SnSb2Te4, ultrathin sheet, +2% equibiaxial in-plane strain
functional: rSCAN
VBM depth below vacuum: 5.13 eV

rock-salt scandium nitride, +1.2% uniaxial strain parallel to [110]
functional: PBEsol
ρ_calc: 4.367 g/cc
mean nearest-neighbour (NN) spacing: 2.227 angstrom
shortest center-to-vertex distance in the N coordination polyhedron: 2.227 angstrom
distance from nitrogen to the furthest atom in its first coordination sphere: 2.244 angstrom
average transverse strain: -0.222 %
experiment: unstrained ScN (Fm-3m): density = 4.2 g/cm³

Al3PAsSb (Imm2), cell parameters taken from Ga3PAsSb
functional: PBE
compression modulus: 64 GPa

Cu2InScO4 (P-3m1)
functional: PBE
G_VRH: 40.92 GPa
isotropic Young's modulus in the Voigt–Reuss–Hill (VRH) scheme: 110.9 GPa
elastic modulus C11: 182.8 GPa
elastic modulus C12: 66.86 GPa
elastic modulus C13: 94.71 GPa

RuZr2NbN4 (Cmmm)
functional: PET-MAD-S 1.6 (machine-learned potential)
compression modulus: 254 GPa

WMo2N3 (P-3m1)
functional: r²SCAN
electronic density of states near the Fermi level (within about 0.4 eV): 0.455 states/eV per atom
relative energy E_rel (reference: P-6m2 ordering): -2.404 meV per atom

Mn2AgTe4 (Fd-3m)
functional: PET-OMat-S (machine-learned potential)
lowest Γ-point phonon frequency excluding acoustic modes (imaginary reported as negative): 45.60 1/cm

Pb2HfTiO6 (Pmm2), biaxial ε∥ = +1.6%, (001) plane
functional: MS2
theoretical bandgap: 2.44 eV

CaPtGa (Pnma), +2% uniaxial strain parallel to [100]
functional: PET-OMat-S (machine-learned potential)
atomic volume: 20.6 A^3/atom
experiment: unstrained CaPtGa (Pnma): volume = 20.14 Å³/atom (diffraction)

ZrRuN2 (R-3m), -1.5% uniaxial strain parallel to [11-20]
functional: SevenNet-0+D3(BJ) (machine-learned potential)
remark: without LO-TO splitting
highest phonon wavenumber at q = 0 (without LO–TO splitting): 390 1/cm

Nb2S2SeTe (P3m1)
functional: LDA
ΔHf: -0.91 eV/atom

Al2PSb (P3m1), -1% uniaxial strain along [11-20]
functional: CHGNet 0.3.0 (machine-learned potential)
strain energy: 0.399 meV per atom
axial stress under uniaxial loading (tensile positive): -0.434 GPa

Lu2Hf2Ni3As8 (P-4m2)
functional: PBE
atomic volume: 17.7 A^3/atom

ZrSiC2 (R3m), biaxial ε∥ = +3%, (0001) plane
functional: PBE
strain energy: 21.32 meV per atom
avg. in-plane stress (+ = tension): 8.070 GPa

ordered In0.5Al0.5As (Amm2), cell parameters taken from InAlSb2
functional: r²SCAN
theoretical bandgap: 0.00 eV

willemite-II silicon nitride, -0.75% uniaxial strain parallel to [111]
functional: GFN1-xTB (tight binding)
atomic volume: 10.4 A^3/atom
experiment: unstrained Si3N4 (P63/m): volume = 10.39 Å³/atom (200 K, diffraction)